Relaxed structures from a DFT study of interstitial N in Te (P3121)

They can include metastable forms and reference structures, such as a clean host or a free molecule. Learned potentials proposed many of the starting structures, and made any amorphous part.

A periodic cell (NTe54, charge -3), relaxed in r2SCAN+rVV10 with forces of up to 0.15 eV/Å left:
55
Lattice="-13.4167 0 0 -6.7084 -11.6192 0 -6.7084 3.8731 11.8911" pbc="T T T"
Te -18.445 -8.844 0.026
Te -9.589 -8.752 0.015
Te -11.829 -5.084 0.039
Te -16.259 -4.973 0.011
Te -14.034 -8.973 0.103
Te -13.945 -1.103 0.051
Te -11.935 -0.035 1.819
Te -9.926 -3.796 1.94
Te -5.567 -3.81 1.947
Te -16.685 -7.684 1.985
Te -12.171 -7.68 2.012
Te -7.91 -7.578 2.002
Te -14.478 -3.835 1.99
Te -7.572 0.012 2.001
Te -3.254 0.1 2.041
N -19.388 -10.255 2.967
Te -11.741 -2.603 3.756
Te -18.467 -6.64 3.926
Te -9.665 -6.493 3.926
Te -16.265 -2.778 3.941
Te -7.31 -2.761 3.902
Te -9.325 1.086 3.91
Te -5.076 1.122 3.949
Te -13.951 -6.665 3.953
Te -14.27 1.314 4.139
Te -11.774 -4.835 5.934
Te -9.477 -1.042 5.916
Te -14.023 -0.924 5.919
Te -18.428 -8.762 5.951
Te -13.965 -8.815 5.982
Te -7.529 -5.184 5.952
Te -16.23 -4.92 5.955
Te -18.657 -1.349 5.992
Te -9.905 -8.985 6.055
Te -21.355 -7.823 7.859
Te -16.667 -7.697 7.939
Te -19.089 -3.992 7.888
Te -14.43 -3.869 7.918
Te -9.979 -3.845 7.918
Te -16.826 -0.14 7.893
Te -12.208 0.075 7.901
Te -12.154 -7.782 7.982
Te -7.729 -0.018 7.952
Te -18.479 -6.644 9.843
Te -16.252 -2.788 9.816
Te -14.026 1.143 9.815
Te -22.93 -6.775 9.931
Te -13.959 -6.745 9.914
Te -20.712 -2.924 9.919
Te -11.732 -2.789 9.863
Te -18.494 0.959 9.893
Te -9.532 1.063 9.866
Te -14.059 -1.024 11.864
Te -16.144 2.554 11.883
Te -11.72 2.833 11.882

A periodic cell (NTe54, charge -3), relaxed in HSE06:
55
Lattice="-13.4167 0 0 -6.7084 -11.6192 0 -6.7084 3.8731 11.8911" pbc="T T T"
Te -18.407 -8.784 0.024
Te -9.597 -8.705 0.007
Te -16.21 -4.894 0.009
Te -9.342 -1.216 0.034
Te -13.864 -1.004 0.029
Te -13.947 -8.898 0.116
Te -11.727 -4.97 0.085
Te -11.936 0 1.848
Te -5.62 -3.801 1.933
Te -16.708 -7.682 1.992
Te -12.158 -7.67 2.026
Te -7.966 -7.546 1.978
Te -14.498 -3.821 1.992
Te -9.916 -3.753 1.975
Te -7.559 0.014 2
Te -3.307 0.131 2.014
N -19.397 -10.246 2.987
Te -11.703 -2.622 3.802
Te -18.455 -6.672 3.921
Te -9.681 -6.538 3.911
Te -16.253 -2.82 3.93
Te -7.312 -2.821 3.901
Te -9.301 1.019 3.922
Te -5.086 1.057 3.938
Te -13.925 -6.728 3.971
Te -20.985 -10.273 4.126
Te -18.414 -8.716 5.913
Te -16.215 -4.874 5.928
Te -11.742 -4.776 5.941
Te -9.436 -1.022 5.931
Te -14.031 -0.844 5.89
Te -13.938 -8.782 5.984
Te -7.574 -5.222 5.964
Te -18.679 -1.378 6.03
Te -9.946 -9.032 6.074
Te -21.444 -7.873 7.818
Te -16.713 -7.7 7.91
Te -19.173 -4.066 7.87
Te -14.496 -3.862 7.902
Te -10.01 -3.881 7.942
Te -16.915 -0.188 7.888
Te -12.272 0.072 7.871
Te -12.187 -7.802 7.978
Te -7.744 -0.053 7.959
Te -18.492 -6.696 9.818
Te -16.273 -2.824 9.806
Te -14.007 1.095 9.803
Te -22.896 -6.832 9.913
Te -13.952 -6.755 9.913
Te -20.676 -2.986 9.923
Te -11.725 -2.856 9.895
Te -18.46 0.927 9.906
Te -9.497 1.016 9.877
Te -14.053 -0.977 11.857
Te -11.7 2.885 11.881

A periodic cell (NTe54, charge -3), relaxed in DD-RSH-CAM:
55
Lattice="-13.4167 0 0 -6.7084 -11.6192 0 -6.7084 3.8731 11.8911" pbc="T T T"
Te -18.417 -8.828 0.027
Te -9.597 -8.726 0.012
Te -16.234 -4.939 0.012
Te -9.389 -1.275 0.017
Te -13.895 -1.058 0.036
Te -13.994 -8.945 0.107
Te -11.785 -5.041 0.064
Te -11.941 -0.018 1.84
Te -9.927 -3.774 1.947
Te -5.588 -3.807 1.94
Te -16.689 -7.683 1.988
Te -12.169 -7.682 2.019
Te -7.939 -7.564 1.997
Te -14.482 -3.825 1.988
Te -7.569 0.009 1.993
Te -3.285 0.123 2.034
N -19.395 -10.26 2.98
Te -11.722 -2.603 3.775
Te -18.461 -6.656 3.926
Te -9.674 -6.506 3.921
Te -16.257 -2.797 3.935
Te -7.309 -2.788 3.898
Te -9.319 1.054 3.914
Te -5.085 1.089 3.95
Te -13.94 -6.691 3.966
Te -14.272 1.319 4.121
Te -18.428 -8.742 5.932
Te -16.222 -4.904 5.943
Te -11.758 -4.805 5.939
Te -9.454 -1.03 5.923
Te -14.029 -0.888 5.904
Te -13.952 -8.803 5.98
Te -7.551 -5.198 5.958
Te -18.669 -1.367 6.011
Te -9.925 -9.004 6.06
Te -21.402 -7.835 7.84
Te -16.686 -7.702 7.923
Te -19.127 -4.017 7.879
Te -14.458 -3.874 7.914
Te -9.996 -3.855 7.926
Te -16.87 -0.15 7.886
Te -12.242 0.074 7.89
Te -12.172 -7.792 7.972
Te -7.739 -0.038 7.959
Te -18.477 -6.666 9.832
Te -16.261 -2.802 9.811
Te -14.018 1.124 9.81
Te -22.922 -6.8 9.922
Te -13.954 -6.749 9.912
Te -20.697 -2.95 9.92
Te -11.727 -2.825 9.881
Te -18.47 0.945 9.904
Te -9.517 1.042 9.872
Te -14.058 -0.999 11.862
Te -11.704 2.857 11.883

A periodic cell (Te54), relaxed in HSE06:
54
Lattice="-13.4167 0 0 -6.7084 -11.6192 0 -6.7084 3.8731 11.8911" pbc="T T T"
Te -18.466 -8.75 0.003
Te -13.985 -8.757 0.006
Te -9.509 -8.736 0.003
Te -16.231 -4.889 0.006
Te -11.76 -4.881 0.003
Te -7.281 -4.861 0.002
Te -13.998 -1.008 0.009
Te -9.517 -1 0.003
Te -5.038 -0.991 0.009
Te -16.727 -7.716 1.979
Te -12.252 -7.721 1.983
Te -7.778 -7.698 1.978
Te -14.495 -3.849 1.984
Te -10.033 -3.844 1.981
Te -5.543 -3.826 1.976
Te -12.258 0.032 1.983
Te -7.785 0.033 1.984
Te -3.305 0.042 1.987
Te -18.435 -6.702 3.935
Te -13.968 -6.727 3.945
Te -9.49 -6.696 3.939
Te -16.205 -2.838 3.941
Te -11.74 -2.838 3.942
Te -7.256 -2.82 3.934
Te -13.963 1.047 3.937
Te -9.497 1.036 3.947
Te -5.02 1.042 3.945
Te -22.918 -8.738 5.943
Te -20.696 -4.864 5.947
Te -11.758 -4.886 5.947
Te -13.986 -0.991 5.947
Te -13.994 -8.768 5.955
Te -18.457 -8.736 5.95
Te -16.223 -4.874 5.95
Te -18.456 -0.999 5.954
Te -9.526 -1.01 5.953
Te -21.194 -7.701 7.927
Te -16.719 -7.706 7.931
Te -12.258 -7.726 7.927
Te -18.956 -3.833 7.925
Te -14.488 -3.838 7.929
Te -10.024 -3.844 7.924
Te -16.727 0.043 7.93
Te -12.257 0.044 7.926
Te -7.79 0.019 7.93
Te -22.911 -6.704 9.888
Te -18.431 -6.7 9.886
Te -13.973 -6.718 9.888
Te -20.673 -2.841 9.886
Te -16.197 -2.826 9.887
Te -11.732 -2.837 9.885
Te -18.447 1.031 9.888
Te -9.499 1.027 9.888
Te -13.966 1.052 9.884
